hybrid DFT (HSE06) predicts that ordered Ga<sub>0.25</sub>Al<sub>0.75</sub>N (Cm) has a calculated smallest direct gap of 4.89 eV. When Ga0.25Al0.75N (alloy, wurtzite, P63mc) is measured, the band gap is 5.25 eV (film, 300 K, deep-UV photoluminescence).
r²SCAN+rVV10 predicts that Ag<sub>2</sub>BaP<sub>4</sub> (Fddd) has a bulk modulus of 69 GPa.
isotropic Eliashberg theory in r²SCAN gives C<sub>3</sub>N<sub>2</sub>NbTi<sub>4</sub> (R-3m) (spin-orbit: if heavy) an isotropic Eliashberg T<sub>c</sub> (r2SCAN, SOC-corrected where applicable) of 1.7 K.
DFT (r2SCAN) predicts that Be3TeO6 (R-3) has a calculated band gap E<sub>g</sub> of 2.64 eV.
DFT (r2SCAN) gives the (02-21) AlCuFe<sub>4</sub>S<sub>8</sub> surface (R3m) a surface energy γ of 0.55 J m⁻².
DFT (r2SCAN) predicts that Ga<sub>26</sub>N<sub>21</sub>O<sub>3</sub> (Pm) has a D<sub>calc</sub> of 5.96 g cm⁻³, a signed distance to the hull of all other phases (positive above) of 134 meV per atom, a cohesive energy of 4.28 eV/atom and a total density of states (TDOS) at E<sub>F</sub> of 0.10 per eV per atom.
hybrid DFT (HSE06) predicts that γ-GeTe (Pnma) has a calculated smallest direct gap of 0.60 eV.
DFT (r2SCAN) gives BaMg<sub>2</sub>O<sub>7</sub>Si<sub>2</sub> (C2/c) an average volume per atom of 13.2 Å³ per atom. In the lab, it shows a volume of 13.19 Å³/atom (diffraction).
Boltzmann equation in the hybrid HSE06, with Al's mass set to 70 gives delafossite CuAlO2 (R-3m) (temperature: 300, mass of: Al, mass: 70.0) a proportion of lattice thermal conductivity due to interband phonon tunnelling at 300 K (Boltzmann transport, HSE06, modified mass for one element) of 0.25 %, a proportion of heat-carrying phonon scattering due to 4-phonon interactions at 300 K (Peierls-Boltzmann equation, HSE06 hybrid functional, one element assigned a different mass) of 8.8 %, a MFP above which phonons carry half of the heat at 300 K (HSE06 Boltzmann transport, mass of one element altered) of 179.8 nm, a lattice thermal conductivity along the a axis at 300 K from the Boltzmann transport equation using HSE06, with the mass of one element altered of 39.12 W/m-K, a BTE-calculated LTC along the b axis at 300 K using the HSE06 hybrid functional with one element assigned a different mass of 39.12 W/m-K and a κ<sub>ph</sub> parallel to c at 300 K from the Peierls–Boltzmann equation at the HSE06 level, with one element assigned a different mass of 63.70 W/m-K.
hybrid DFT (HSE06) predicts that O<sub>6</sub>ScTa<sub>3</sub> (P6<sub>3</sub>/mcm) has a lattice contribution to the thermal conductivity at 300 K, maximum over all directions (Boltzmann transport, HSE06) of 50.96 W/m-K.
r²SCAN+U gives lead nickel tungstate (Pnma) a magnetization M of 0.00 μB per atom.
DFT (r2SCAN) predicts that skutterudite iridium triarsenide has a bulk modulus of 143 GPa. As measured, IrAs3 (Im-3) has a bulk modulus of 150 GPa (skutterudite).
DFT (r2SCAN) predicts that Al<sub>7</sub>Li (Fm-3m) (spin-orbit: if heavy) has an electron-phonon-coupling-weighted log-average phonon energy of 27.0 meV, a r2SCAN London penetration depth λ<sub>L</sub> in the clean limit, including any SOC correction of 26 nm, a ξ<sub>clean</sub> (r²SCAN, incl. spin-orbit coupling correction, if any) of 2251 nm and an electron–phonon coupling constant times mean square phonon energy (r2SCAN, including any spin–orbit correction) of 371 meV².
DFT (r2SCAN) predicts that B<sub>6</sub>NiSc<sub>4</sub> (Cmmm) (spin-orbit: if heavy) has a r2SCAN square-wire resistivity ρ (w = 8 nm, T = 300 K, any SOC correction included) of 14.6 μΩ cm.
DFT (r2SCAN) predicts that AsCuNa<sub>2</sub>S<sub>4</sub> (I-4) has an E<sub>form</sub> of -0.69 eV/atom.
DFT (r2SCAN) gives Fe<sub>4</sub>Pd<sub>5</sub> (I4/mmm) a magnetization M of 1.60 μB per atom.
DFT (r2SCAN) gives Be<sub>4</sub>Co<sub>3</sub>Pt (P4/mmm) a maximum atomic magnetic moment μ<sub>max</sub> of 0.96 Bohr magnetons, a μ_0M_s of 0.00 T, an abs(P(E<sub>F</sub>)) of 0.00 % and an energy gain of the FM state over the most stable alternative spin configuration of -33 meV per magnetic atom.
derived from Boltzmann transport at a constant relaxation time (r²SCAN's bands fitted to HSE06's, with spin-orbit coupling), and from Boltzmann transport with scattering in proportion to the density of states (r²SCAN's bands fitted to HSE06's, with spin-orbit coupling) predicts that Sn3Ge (Pmc21) (temperature: 300, bands: hse06) has a thermopower of the undoped material at 300 K on which the two transport models agree of -30 μV/K.
hybrid DFT (HSE06) gives cubic aluminum monophosphide a calculated band gap E<sub>g</sub> of 2.29 eV. In the lab, AlP (F-43m) shows a band gap of 2.45 eV (zincblende, 298 K, indirect).
r²SCAN+rVV10 gives SrCa2GeS4 (Cm) an average volume per atom of 24.1 Å³ per atom.
DFT (r2SCAN) gives Br<sub>3</sub>Ca<sub>3</sub>Sn (Pm-3m) a shear modulus of 15 GPa and a tensile modulus of 38 GPa.
G0W0 with the Bethe-Salpeter equation (from r²SCAN) gives triclinic NaAsP2S6 (#1) a lowest zero-momentum exciton energy E<sub>X</sub> (G0W0/BSE) of 2.87 eV and a calculated exciton binding energy included in the optical gap of 0.56 eV.
DFT (PBEsol) gives O<sub>2</sub>Zr<sub>3</sub> (Amm2) an average volume per atom of 14.8 Å³ per atom.
r²SCAN+rVV10 gives Cl<sub>24</sub>Ge<sub>4</sub>PdRb<sub>6</sub> (C2/m) a signed distance to the hull of all other phases (positive above) of 26 meV per atom.
r²SCAN+rVV10 gives PrNdTe2 (R3m) a bandwidth of hyperbolic dispersion of 0.00 eV, a C* of 17, a lightness index L* of 55, a CIELAB a* of 17, a CIE 1976 colour parameter b* of 4 and a lowest principal plasma energy of 1.59 eV.
DFT (r2SCAN) gives Al<sub>2</sub>N<sub>4</sub>SiZn (P-42m) an average volume per atom of 10.3 Å³ per atom.
hybrid DFT (HSE06) gives Ag<sub>2</sub>BaSiTe<sub>4</sub> (I-42m) a calculated smallest direct gap of 0.61 eV.
r²SCAN+rVV10 predicts that GaIrSe3 (P-3m1) (remark: without scattering by electrons) has a κ<sub>L</sub> along a at 300 K (BTE, r2SCAN) of 26.88 W/m-K, a κ<sub>lat</sub>,b (300 K, BTE, r2SCAN) of 26.88 W/m-K, a κ<sub>ph</sub> ∥ c (300 K, BTE, r2SCAN) of 1.05 W/m-K, an isotropic average of the lattice thermal conductivity tensor at 300 K without isotopic disorder (phonon Boltzmann equation, r2SCAN meta-GGA) of 19.11 W/m-K and a κ<sub>L</sub> along the highest-κ direction at 300 K (r2SCAN, BTE) of 26.88 W/m-K.
hybrid DFT (HSE06) predicts that Bi<sub>8</sub>Cd<sub>4</sub>Li<sub>7</sub>Mg<sub>4</sub>Na (I-4m2) (remark: without spin-orbit coupling) has a calculated band gap E<sub>g</sub> of 0.30 eV.
DFT (r2SCAN) predicts that As<sub>2</sub>BaCe (Fd-3m) has an E<sub>form</sub> of -1.49 eV/atom.
r²SCAN+rVV10 gives AlGa<sub>2</sub>LiN<sub>4</sub>Sr (P4<sub>2</sub>/m) a magnetization M of 0.00 μB per atom.
r²SCAN0 gives yttrium tungstate (P4<sub>2</sub>/ncm) an E<sub>form</sub> of -2.79 eV/atom. Measurements on Y2W3O12 (Pbcn) find a formation enthalpy of -4740 kJ/mol.